Computed values

Q: What does r2SCAN give for a thin (11-20)-oriented layer of Ni2CuIn2 (around 8 Å in thickness, indices relative to the ordered structure's axes, outermost In exchanged for Ag)?
A: The workfunction is 4.38 eV.

Task: estimate the HSE06 result for CaMnF5 (space group C2/c) (remark: not the ground state).
Answer: computed ε(lowest unoccupied) − ε(highest occupied) 3.013 eV and maximum site-projected spin moment 3.760 μB

Q: What does r2SCAN give for LiAlSe2 (space group Pna21)?
A: The volume is 23.3 Å^3/atom.

Q: What does r2SCAN+rVV10 give for a CaMgGe(001) slab (space group Pnma) (8.3 Å thick film)?
A: The electron affinity (EA) is 2.51 eV.

Q: What does rMS-RPBEl give for WSSe (space group Pnma) (remark: doubtful: it includes the strain energy of another functional's geometry)?
A: The formation energy is -0.56 eV per atom.

Task: estimate the r2SCAN result for the neutral point defect V(Te) (next to 4 Sc) in SrSc2Te4 (space group P21/m) (28-atom simulation cell).
Answer: avg. 1NN radial relaxation around the defect (+ outward, − inward) 0.289 Å and maximum change in position of a host atom 0.306 Å

Task: estimate the LDA result for a Hg2Zn3Se5(100) slab (space group Imm2) (8.2 Å thick film).
Answer: electron affinity (EA) 4.68 eV

Q: What does PBEsol give for an InBiSe2(11-20) slab (space group R3m) (8.4 Å thick film)?
A: The E_vac − E_VBM is 4.52 eV.

Q: What does mTASK give for the point defect Pb(In) in a sheet of InSbSe3 (x_Pb = 25%) (remark: doubtful: the moment doesn't fit the electron count, so bands are partly filled on this k-mesh)?
A: The total magnetic moment per cell is 0.778 μB and the maximum site-projected spin moment is 0.095 μB.

Task: estimate the PBEsol result for a ScMnGe(001) slab (space group P4/nmm) (20.2 Å thick film).
Answer: DOS within ~0.2 eV of EF 0.585 states/eV per atom, electron spin polarization in an energy window around EF -27.95 % and maximum site-projected spin moment 2.141 μB

Q: What does HSE06 give for a barium titanate(110) slab (space group C2/c) (15.1 Å thick film)?
A: The specific surface energy is 0.43 J/m2.

Q: What does SOGGA give for a La3CoGa3Ge2(10-10) slab (space group P-62m) (18.6 Å thick film) (remark: doubtful: it includes the strain energy of another functional's geometry)?
A: The specific surface energy is 1.04 J/m2.

Q: What does r2SCAN+SOC give for a Ba2MgAu(11-20) slab (space group R3m) (14.2 Å thick film)?
A: The workfunction is 2.68 eV.

Q: What does PBEsol give for the point defect P(As) in SrPdCuAsSb (space group Cmme) (1 of 6 replaced) (remark: doubtful)?
A: The substitution energy is 0.01 eV.

Task: estimate the r2SCAN+SOC result for the point defect Te(Se) (next to 6 La) in La4YSe5 (space group I4/mmm) (1 of 25 replaced).
Answer: DOS within ~0.4 eV of EF 0.567 states/eV per atom

Q: What does HSE06 give for a neutral Al vacancy (8-fold site) in Ru3CoAl4 (space group P4/mmm) (32-atom cell, from the pure elements) (remark: doubtful: it includes the strain energy of another functional's geometry)?
A: The formation energy E_f is 5.44 eV.

Task: estimate the r2SCAN result for the point defect Ti(La) in NaLa2FeO6 (space group R-3) (1 of 6 replaced).
Answer: computed ε(lowest unoccupied) − ε(highest occupied) 0.079 eV

Q: What does SevenNet-0 (machine-learned potential) give for Rh4CuAl5 (space group P4/mmm)?
A: The bulk modulus is 174 GPa.

Q: What does r2SCAN give for the (010) surface of Sr2Pt2In (space group C2/c) (8.9 Å film)?
A: The specific surface energy is 1.00 J/m2.

Q: What does r2SCAN give for the point defect Ir(Ge) in hexagonal Mn3Ge (1 of 6 replaced)?
A: The DOS within ~0.4 eV of EF is 0.745 states/eV per atom, the electron spin polarization in an energy window around EF is -30.46 %, the total magnetic moment per cell is 63.73 μB and the maximum site-projected spin moment is 3.672 μB.

Q: What does r2SCAN give for the neutral point defect Cl(i) in Li2AgMnCl6 (space group P1) (vs. pure elements, 30 atoms/cell)?
A: The formation energy E_f is 1.62 eV.

Task: estimate the HSE06 result for a neutral Ga-on-Zn antisite (4-fold site) in Ba2PdZn3Ga4 (space group P-4m2) (30-atom cell).
Answer: DOS within ~0.4 eV of EF 0.384 states/eV per atom

Task: estimate the r2SCAN+SOC result for the neutral point defect Hf(Zr) (next to 6 Bi, 2 Hf and 2 Zr) in HfZr3Bi4 (space group Pmmn) (32-atom simulation cell).
Answer: DOS within ~0.4 eV of EF 0.566 states/eV per atom

Task: estimate the PBEsol result for the (100) surface of La2AgCu (space group Pmn21) (4.7 Å film).
Answer: specific surface energy 0.98 J/m2

Q: What does HSEsol give for C substituting for N in Y2InN (space group R-3m) (1 in 7)?
A: The DOS within ~0.4 eV of EF is 0.411 states/eV per atom.

Task: estimate the HSEsol result for the neutral point defect V(Pt) in Mg4Rh2PtAu (space group R-3m) (32-atom simulation cell).
Answer: DOS within ~0.4 eV of EF 0.195 states/eV per atom

Q: What does MACE-MPA-0 (machine-learned potential) give for the point defect Ga(Al) (site 1 of 3) in PtCuAl6 (space group P4/mmm) (1 of 24 replaced)?
A: The substitution energy is 0.06 eV.

Task: estimate the HSE06+D3(BJ) result for the point defect F(O) (1-fold site) in BaH5O3Br (space group P4/nmm) (1 of 12 replaced) (remark: doubtful: it includes the strain energy of another functional's geometry).
Answer: substitution energy 1.93 eV

Measurements on bulk Sb2SeTe2 (alloy, R-3m) find a band gap of 0.38 eV (4.2 K, infrared transmission).
Task: estimate the HSE12s result for a sheet of Sb2SeTe2 (space group P21/m) (1 layer).
Answer: computed smallest direct gap 1.253 eV

Q: What does LDA give for K2MnH6 (space group Fm-3m)?
A: The arithmetic mean of the Voigt and Reuss shear moduli is 10.03 GPa, the E_Hill is 25.86 GPa, the C11 is 32.91 GPa, the C12 is 14.16 GPa, the C44 is 10.49 GPa and the maximum site-projected spin moment is 2.960 μB.

Q: What does HSE12 give for Rb2CdSn (space group Cmcm)?
A: The computed maximum bandgap in the neighbourhood of the Fermi energy is 0.691 eV and the computed ε(lowest unoccupied) − ε(highest occupied) is 0.691 eV.

Q: What does MS-B86bl give for AlB2-type magnesium diboride?
A: The DOS within ~0.4 eV of EF is 0.202 states/eV per atom.